First-principles data

With r²SCAN, we obtain for rhombohedral Sc2O3 (scandium(III) oxide) [No. 167] a volumetric mass density of 3.92 g/cc, a formation energy with respect to competing phases of 37 meV per atom and an atomisation energy per atom of 7.14 eV/atom. In the lab, Sc2O3 (Ia-3) shows a density of 3.864 g/cm³ (powder, given as specific gravity) and a cohesive energy of 7.03 eV per atom (with the zero-point motion left in, extrapolated to 0 K, from enthalpies of formation and atomisation).
With r²SCAN, we obtain for Ho5TeS4 [R-3m] a K_0 of 97 GPa.
With r²SCAN+rVV10, we obtain for the (010) surface of Y2Cu2Ag [Cmmm] a work function of 3.82 eV.
Calculations on tetragonal Cr4Re intermetallic [No. 87] with r²SCAN yield a largest local moment of 2.00 μB, a spontaneous magnetization of 0.00 T, an absolute spin polarisation at the Fermi level of 0.00 % and a lowest energy among non-FM spin configurations, referenced to FM of -159 meV per magnetic atom.